Simulation summary

| Compound | Space group | Case | Method | Remark | Result | expt. |
|---|---|---|---|---|---|---|
| Cs2AlGaS4 | C2 | - | DFT (PBEsol) | - | θ_D from the mean sound velocity 134.2 K | - |
| Pb3Hg2S4Se | I-4m2 | on the lattice of Cd3Hg2S4Se | revTPSS | - | hole conductivity effective mass (directional harmonic mean) 0.688 m_0 | - |
| ZnIn2SnP4 | Fmm2 | - | hybrid DFT (HSE06) | doubtful: a label or description may not fit the structure that was computed | unit-cell parameter a 8.175 Å; unit-cell parameter b 8.180 Å | - |
| MoAs | Cmcm | - | PBEsol+DMFT | - | largest paramagnetic-state d-shell local moment at long times 0.146 μB; largest instantaneous d-shell moment m_inst 1.776 μB; quasiparticle mass renormalization 1.139 | - |
| RuIr3Co4 | C2/m | spins 120° spiral | DFT (LDA) | doubtful | energy relative to the state initialized with parallel spins 29.67 meV per Co atom | - |
| TaCoPt2Al4 | P4/mmm | - | PBEsol+DMFT | - | largest paramagnetic-state d-shell local moment at long times 0.420 μB; largest instantaneous d-shell moment m_inst 1.478 μB; quasiparticle mass renormalization 1.396 | - |
| TiWS2Se2 | P-3m1 | on the lattice of NbWS2Se2 | rVV10 | - | bulk elastic modulus 48 GPa | - |
| BeMg2SeTe2 | Imm2 | -1.2% biaxial strain in the (010) plane | HSEsol | - | strong-absorption onset (α = 10 μm⁻¹) 4.255 eV; spectral reflectance at 589 nm 18.10 %; n at 589 nm 2.481; optical extinction coefficient at a wavelength of 589 nm 0.000; n at 193 nm 2.174; optical extinction coefficient at a wavelength of 193 nm 2.468 | - |
| PbSnZnSe3 | I4mm | at 1 GPa | r2SCAN+rVV10 | doubtful: the average over energy may be far from the value at the Fermi level itself, and can even change the other way | mean density of states in a window of roughly ±0.2 eV centred on E_F 0.098 states/eV per atom | - |
| ZrNbTi2Si4 | Pmmm | - | DFT (r2SCAN) | - | mean density of states in a window of roughly ±0.2 eV centred on E_F 0.522 states/eV per atom | - |
| Sc6Bi2SbS3 | C2/m | on the lattice of Sc6Bi2SbSe3 | hybrid DFT (HSE06) | - | mean density of states in a window of roughly ±0.4 eV centred on E_F 0.408 states/eV per atom | - |
| LiZrPdTl | P-43m | - | DFT (r2SCAN) | - | mean density of states in a window of roughly ±0.4 eV centred on E_F 0.308 states/eV per atom | - |
| PdPt6 | R-3m | - | DFT (PBEsol) | - | V/N 15.1 Å^3/atom | - |
| Zn5SeTe4 | I-4 | on the lattice of Zn5STe4 | DFT (r2SCAN) | - | optical transition energy (median) 5.051 eV | - |
| Zr3VIn2C2 | P3m1 | - | RPA@r2SCAN | - | heat of formation -0.67 eV per atom | - |
| inverse Heusler Mn2CoGe | F-43m | +3.6% uniaxial strain along [110], other dimensions held | PBEsol+DMFT | - | largest paramagnetic-state d-shell local moment at long times 2.878 μB; largest instantaneous d-shell moment m_inst 3.180 μB | - |
| Cs3YF6 | Fm-3m | - | PBEsol+U | - | theoretical energy gap 5.83 eV | - |
| WMo5Al2 | P-4m2 | - | DFT (r2SCAN) | - | unit-cell parameter a 4.940 Å; cell parameter along the c axis 4.972 Å; crystal density 9.820 g cm⁻³; mean distance to the closest neighbouring atom 2.546 Å | - |
| FeCo3Ni2 | Cmmm | - | SevenNet-0 (machine-learned potential) | - | V/N 10.9 Å^3/atom | - |
| HgSnZn2Te4 | C2/m | - | DFT (LDA) | - | mean density of states in a window of roughly ±0.2 eV centred on E_F 0.215 states/eV per atom | - |
| cubic LaTiO3 | - | - | hybrid DFT (HSE06) | - | mean density of states in a window of roughly ±0.2 eV centred on E_F 0.239 states/eV per atom | - |
| ZrPtAl | P-62m | -2% uniaxial strain along [1-100] | HSE12s+SOC | - | theoretical energy gap 0.00 eV | - |
| Ti3SnN | Cmcm | - | DFT (PBEsol) | - | heat of formation -1.12 eV per atom | - |
| C4H4Br2 | P-1 | - | HSE06+D3 | - | theoretical minimum vertical band gap 3.981 eV; hole conductivity effective mass (directional harmonic mean) 2.953 m_0 | - |
| Y2TaNbN4O2 | Pm | - | DFT (PBEsol) | - | theoretical minimum vertical band gap 2.372 eV | - |
| Cd3PbSe4 | Pm-3m | - | DFT (r2SCAN) | - | bulk elastic modulus 63 GPa | - |
| scheelite-type BaWO4 | I41/a | - | HSE06+BSE | - | binding energy of the lowest zero-momentum exciton 2.078 eV; E_opt (first bright exciton) 4.647 eV; refractive index at 589 nm including excitonic effects 1.919 | refractive index = 1.84 |
| Sc4RuPd2Zn | R-3m | - | DFT (PBEsol) | - | heat of formation -0.70 eV per atom | - |
| CsMnFeO6 | P-31m | - | MS0 | not the ground state | net spin moment 0.45 μB/atom | - |
| chalcopyrite ZnSnAs2 | I-42d | -1.5% biaxial strain in the (001) plane | PET-OMat-S (machine-learned potential) | - | V/N 25.9 Å^3/atom | unstrained ZnSnAs2 (I-42d): volume = 25.04 Å³/atom (diffraction) |
| C22H14N2 | P21/c | - | PBEsol+D3 | - | V/N 8.6 Å^3/atom | volume = 9.59 Å³/atom (293 K, diffraction) |
| In6P4AsSb | P3m1 | -1% biaxial strain in the (0001) plane | rMS-RPBEl | - | strain energy E_s 2.288 meV atom⁻¹; direction-averaged in-plane stress σ_ip (positive for tension) -1.204 GPa | - |